Computed values

crystal; space group; system; functional; remark; result; experiment
monoclinic Ba2BiTaO6; C2/m, No. 12; -1% uniaxial strain along [001]; HSE06+BSE; -; n at 589 nm including e–h interaction 2.450; -
cubic NbCo2Cu; Fm-3m, No. 225; -; RPA@PBEsol; doubtful: it includes the strain energy of another functional's geometry; ΔHf -0.01 eV atom⁻¹; -
TiAg; Pmma; -2.4% biaxial strain in the (010) plane; PET-OMat-S (machine-learned potential); -; volume per atom 17.1 Å³/atom; unstrained TiAg (P4/mmm): volume = 17.17 Å³/atom (diffraction)
orthorhombic PbSnS2; Pmc2_1, No. 26; -; PBEsol; -; calculated Eg 0.80 eV; PbSnS2 (Pnma): optical gap = 1.05 eV
AuInSn2; P4mm; -; r2SCAN-L; -; electronic DOS in a window of about ±0.2 eV centered on the Fermi energy 0.468 states/eV per atom; -
monoclinic La2In3Sn; Cm, No. 8; -; BEEF-vdW; -; volume per atom 29.4 Å³/atom; -
BaIBr; F-43m; -; HSE06+BSE; -; n at 589 nm including e–h interaction 2.100; -
tetragonal ZnAlBO4; I-4, No. 82; -; HSE06; doubtful; hole eff. mass (directional harmonic avg.) 3.335 m0; -
monoclinic In2GeBr2I2; C2/m, No. 12; -; r2SCAN; doubtful: it relaxed to a cell whose proportions differ from the given one's by over 8%; CBM effective mass 0.41 m0; -
monoclinic LaSc5O9; Cm, No. 8; -; PBEsol; -; static k value 24.5; -
orthorhombic Zr2Hf2CoIrSi4; C222, No. 21; -; PBEsol; without LO-TO splitting; highest-frequency Γ mode without LO–TO splitting 523 1/cm; -
rhombohedral FrYSe2; R-3m, No. 166; +0.8% uniaxial strain along [11-20]; HSE06; -; volume per atom 33.5 Å³/atom; -
tetragonal Au4Cu3; I4/mmm, No. 139; -; SevenNet-l3i5 (machine-learned potential); -; volume per atom 15.5 Å³/atom; -
orthorhombic ordered TiP0.25Sb0.75; Cmmm, No. 65; -; PBEsol; -; ΔHf -0.62 eV atom⁻¹; -
orthorhombic RbNa2H3; Immm, No. 71; +1.5% uniaxial strain along [001]; r2SCAN; without LO-TO splitting; highest-frequency Γ mode without LO–TO splitting 871 1/cm; -
TiNbPd2; P4/mmm; -; RPA@r2SCAN; -; ΔHf -0.40 eV atom⁻¹; -
rhombohedral ordered Ba0.5Sr0.5Te; R3m, No. 160; -; MACE-MPA-0 (machine-learned potential); -; minimum optical phonon frequency ω_min at the Γ point (imaginary modes negative) 70.72 1/cm; -
rhombohedral In4Al3P4As3; R3m, No. 160; -; r2SCAN; without LO-TO splitting; highest-frequency Γ mode without LO–TO splitting 450 1/cm; -
CsLuO2; P63/mmc; -; WC; -; CBM effective mass 0.44 m0; -
KCuS; P-6m2; -; PBEsol; without LO-TO splitting; highest-frequency Γ mode without LO–TO splitting 263 1/cm; -
cubic TiNbTa4; F-43m, No. 216; -; r2SCAN; without LO-TO splitting; highest-frequency Γ mode without LO–TO splitting 262 1/cm; -
orthorhombic GaAl4PAs4; Imm2, No. 44; -; PBEsol; -; volume per atom 22.3 Å³/atom; -
trigonal GaAl2P2As; P3m1, No. 156; +0.75% biaxial strain in the (0001) plane; HSE06; -; calculated Eg 2.17 eV; -
CdIn4P4Se; R3m; -; r2SCAN; -; CBM effective mass 0.07 m0; -
cubic AuPd2; Fm-3m, No. 225; -; HSE06; -; calculated Eg 0.00 eV; -
Sr3BPO3; P63/mmc; -; r2SCAN; without LO-TO splitting; highest-frequency Γ mode without LO–TO splitting 1255 1/cm; -
monoclinic InAl2GaAs2Sb2; Pm, No. 6; -; r2SCAN; -; "lattice parameter a 6.984 Å; b-axis lattice constant 4.255 Å; lattice parameter c 7.350 Å; calculated density 4.803 g cm⁻³; average nearest-neighbour interatomic distance 2.538 Å; ∠(a, c) of the conventional cell 90.07 deg"; -
orthorhombic ZnPbHg2SeTe3; Pmm2, No. 25; -; PBEsol; -; volume per atom 33.0 Å³/atom; -
orthorhombic RuW3CN3; Amm2, No. 38; -; PBEsol; -; volume per atom 10.1 Å³/atom; -
rhombohedral Sc2SiTe; R-3m, No. 166; +2% biaxial strain in the (10-10) plane, other dimensions held; r2SCAN; -; "electronic DOS in a window of about ±0.2 eV centered on the Fermi energy 0.151 states/eV per atom; average band velocity magnitude at EF 5.279 10⁵ m/s; strain energy 9.381 meV/atom; average in-plane stress (tensile positive) 3.133 GPa"; -
SrSi2; P4/nmm; -; r2SCAN; doubtful: two programs disagree under PBEsol; product of resistivity and electron mean free path along the c direction 35.66 10⁻¹⁶ Ω m²; -
PdIn; R-3m; -; r2SCAN+SOC; -; "electronic DOS in a window of about ±0.2 eV centered on the Fermi energy 0.378 states/eV per atom; average band velocity magnitude at EF 8.617 10⁵ m/s; direction-averaged Drude plasma frequency 7.114 eV; ab-plane unscreened plasma frequency 6.361 eV; Drude plasma energy ħω_p along the c axis 8.420 eV; (ρλ)_avg over directions 10.15 10⁻¹⁶ Ω m²"; -